Task: estimate the PBE result for SrAl2Si2 (P-3m1).
Answer: mean atomic volume 22.9 A^3/atom

Task: estimate the MACE-MPA-0+D3(BJ) (machine-learned potential) result for SnO (Pmn21).
Answer: mean atomic volume 18.9 A^3/atom
In experiments on SnO (P4/nmm), the volume is 17.46 Å³/atom (diffraction).

Q: What does EAM (force field) give for W<sub>2</sub>Zr (Fd-3m, #227) ((001)-plane biaxial strain: -3.6%)?
A: The mean atomic volume is 17.8 A^3/atom.
Measurements on unstrained W2Zr (Fd-3m) find a volume of 18.40 Å³/atom (diffraction).

Task: estimate the optB88-vdW result for Ni4TiZrSi4 (Cmmm).
Answer: mean atomic volume 13.6 A^3/atom

Q: What does GFN1-xTB (tight binding) give for Si<sub>9</sub>Sn (R3m, #160)?
A: The mean atomic volume is 22.8 A^3/atom.

Task: estimate the PBE+D3 result for NaCl-type SSr.
Answer: mean atomic volume 27.6 A^3/atom
Experiment gives it a volume of 27.26 Å³/atom (diffraction).

Q: What does PET-MAD-S 1.6 (machine-learned potential) give for rock-salt CaS (6 GPa)?
A: The mean atomic volume is 21.3 A^3/atom.
Experiment gives CaS (Fm-3m) at ambient pressure a volume of 23.03 Å³/atom (diffraction).

Task: estimate the PBE+U result for Sm2VFeO6 (P21/c).
Answer: mean atomic volume 12.1 A^3/atom

Task: estimate the PET-MAD-S 1.6+D3(BJ) (machine-learned potential) result for MoS<sub>2</sub>Se<sub>2</sub>W (P-3m1, #164).
Answer: mean atomic volume 19.2 A^3/atom

Q: What does PBEsol give for RuPdZnPb (P4mm)?
A: The mean atomic volume is 16.0 A^3/atom.

Q: What does r2SCAN give for K<sub>2</sub>NbO<sub>6</sub>Ta (P4mm, #99) ((001)-plane biaxial strain: +2%)?
A: The mean atomic volume is 13.1 A^3/atom.

Task: estimate the PBE+D3(BJ) result for MoSSe (P-6m2, #187) ((0001)-plane biaxial strain: +1.2%).
Answer: mean atomic volume 18.8 A^3/atom

Q: What does LDA give for w-AlN (uniaxial [0001] strain of +1.6%)?
A: The mean atomic volume is 10.4 A^3/atom.
Experiment gives unstrained AlN (P63mc) a volume of 10.43 Å³/atom (diffraction).

Task: estimate the r2SCAN result for MnO<sub>3</sub>Ti-I ((0001)-plane biaxial strain: -1.5%).
Answer: mean atomic volume 10.6 A^3/atom
In experiments on unstrained MnO3Ti (R-3), the volume is 10.89 Å³/atom (diffraction).

Task: estimate the PET-OMat-S (machine-learned potential) result for NiAs-type AsTi (P6<sub>3</sub>/mmc, #194).
Answer: mean atomic volume 17.8 A^3/atom

Q: What does PET-OMAD-S (machine-learned potential) give for PbSi (I-4m2, #119)?
A: The mean atomic volume is 23.6 A^3/atom.

Task: estimate the PET-OMAD-S (machine-learned potential) result for SiGe2N4 (P21/m).
Answer: mean atomic volume 11.7 A^3/atom

Q: What does PBE+U give for CrK<sub>2</sub>O<sub>6</sub>Pd<sub>3</sub> (R-3m, #166)?
A: The mean atomic volume is 16.7 A^3/atom.

Task: estimate the PET-OMAD-S (machine-learned potential) result for Al<sub>5</sub>As<sub>6</sub>In (P31m, #157).
Answer: mean atomic volume 23.7 A^3/atom

Task: estimate the MEAM (force field) result for CoFeMn<sub>2</sub> (P4/mmm, #123) (uniaxial [001] strain of +2%).
Answer: mean atomic volume 11.7 A^3/atom

Task: estimate the rev-vdW-DF2 result for TiReTe4 (P-6m2) (at 2 GPa).
Answer: mean atomic volume 25.1 A^3/atom

Task: estimate the r2SCAN result for C<sub>6</sub>NbTa<sub>2</sub>Ti<sub>2</sub>V (Amm2, #38).
Answer: mean atomic volume 10.5 A^3/atom

Task: estimate the r2SCAN result for GaIn<sub>3</sub>N<sub>4</sub> (Pm, #6) ((001)-plane biaxial strain: +2%).
Answer: mean atomic volume 14.9 A^3/atom

Task: estimate the PBE+D4 result for Ga<sub>2</sub>SiTe (P3m1, #156) ((0001)-plane biaxial strain: +2%).
Answer: mean atomic volume 26.2 A^3/atom